Calculated properties

We ran r2SCAN+U+rVV10 on Ti2SnO4 (P-4) and found that its mass per unit volume is 4.72 g/cc, its signed distance to the hull of all other phases (positive above) is 88 meV/atom and its DOS(E$_{F}$) is 0.07 per eV per atom. When Fe9(OH)27·5H2O (P1) is calculated with r2SCAN+U+rVV10, the ΔE$_{f}$ is -1.23 eV per atom. We ran PBEsol+DMFT at 600 K, paramagnetic on molybdenum oxytrichloride (P$\bar{4}$2$_{1}$m, No. 113) (double counting: following, bands: pbesol, kelvin: 600) and found that its DMFT band gap in the paramagnetic phase is 0.4 eV, its largest long-lived local moment along one axis in paramagnetic DMFT is 0.88 Bohr magnetons and its largest DMFT instantaneous local moment m$_{inst}$ along the spin quantisation axis is 1.72 Bohr magnetons. We ran r2SCAN+rVV10 on PbSnTe$_{2}$ (P4/mmm, No. 123) and found that its bulk modulus K is 46 GPa. When Fe$_{7}$Pd$_{4}$Ga (P$\bar{3}$m1, No. 164) is calculated with r²SCAN, the volume per atom is 13.3 A^3/atom. When Ca$_{2}$TiF$_{6}$ (P$\bar{3}$m1, No. 164) is calculated with r2SCAN+U (remark: the magnetic order is undecided), the maximum local magnetic moment is 1.47 Bohr magnetons, the magnetic polarization J is 0.20 T and the energy of the lowest non-ferromagnetic order relative to the ferromagnetic state is 0.0 meV per magnetic atom. We ran r²SCAN on Y$_{2}$CoVN$_{4}$ (P$\bar{1}$, No. 2) and found that its mass per unit volume is 5.79 g/cc, its signed distance to the hull of all other phases (positive above) is 72 meV/atom, its cohesive energy (E$_{coh}$) is 5.86 eV per atom and its DOS(E$_{F}$) is 0.12 per eV per atom. We ran r²SCAN on Y2CuC (C2/m) (no spin) and found that its volume per atom is 19.8 A^3/atom. We ran r²SCAN on CuMgMo$_{2}$N$_{3}$ (P1, No. 1) and found that its ΔE$_{f}$ is -0.67 eV per atom. We ran r²SCAN on CoPd$_{5}$ZnS$_{2}$ (I$\bar{4}$m2, No. 119) and found that its ΔE$_{f}$ is -0.32 eV per atom. We ran r²SCAN on InV2O6 (P21/m) and found that its maximum local magnetic moment is 0.39 Bohr magnetons and its magnetic polarization J is 0.12 T. When the (011) surface of Cs4(CN)Cl3 (Aem2) is calculated with r²SCAN, the surface energy is 0.17 J/m². We ran r²SCAN on Pd$_{2}$PtCuHg$_{2}$ (P4mm, No. 99) and found that its mass per unit volume is 15.01 g/cc, its signed distance to the hull of all other phases (positive above) is 31 meV/atom, its cohesive energy (E$_{coh}$) is 3.30 eV per atom and its DOS(E$_{F}$) is 0.29 per eV per atom. When CdFe$_{2}$SnO$_{6}$ (Pbcm, No. 57) is calculated with r2SCAN+U, the net magnetization is 0.00 Bohr magnetons per atom. When the (110) surface of TaFe5C (P4/mmm) is calculated with r²SCAN, the electron work function is 4.77 eV. We ran r²SCAN on the D8m pentamolybdenum trisilicide(210) surface and found that its surface energy is 2.61 J/m². We ran r2SCAN+rVV10 on IrN$_{2}$O$_{7}$ (P1, No. 1) (remark: the magnetic order is undecided) and found that its net magnetization is 0.07 Bohr magnetons per atom. When the Pd$_{2}$CoIn(310) surface (I4/mmm, No. 139) is calculated with GGA-PBEsol, the surface energy is 1.60 J/m². When V$_{4}$AlC$_{4}$ (I4/m, No. 87) is calculated with r²SCAN, the net magnetization is 0.00 Bohr magnetons per atom. We ran r²SCAN on BaSrGa$_{2}$Se$_{5}$ (Pca2$_{1}$, No. 29) and found that its calculated E$_{g}$ is 2.06 eV. We ran HSE on Cu$_{2}$MoO$_{5}$ (I4$_{1}$/a, No. 88) and found that its average altermagnetic spin splitting (HSE06) is 0.165 eV. When Rb2CrCl5·H2O (Pnma) is calculated with r2SCAN+U, the net magnetization is 0.00 Bohr magnetons per atom. We ran r2SCAN+rVV10 on FeInIrS5 (C2/m) and found that its ΔE$_{f}$ is -0.52 eV per atom. We ran r²SCAN on ordered Hf$_{0.5}$Ti$_{0.5}$O$_{2}$ (I4$_{1}$md, No. 109) (non-spin-polarized) and found that its ΔE$_{f}$ is -3.51 eV per atom. Experiment gives HfTiO4 (orthorhombic alpha-PbO2 type, disordered, Pbcn) a formation enthalpy of -2034 kJ/mol (powder, 298 K, oxide-melt solution calorimetry with tabulated oxide enthalpies).